Calculated properties

formula & functional & unit-cell parameter a [Å] & b-axis length [Å] & lattice constant c [Å] & measured \\
\hline
γ-tungsten(VI) oxide & r²SCAN & 7.571 & 7.349 & 7.759 & a = 7.297, b = 7.528, c = 7.68 Å (monoclinic, powder, P21/n setting, XRD Rietveld refinement, on the paper's own axes) \\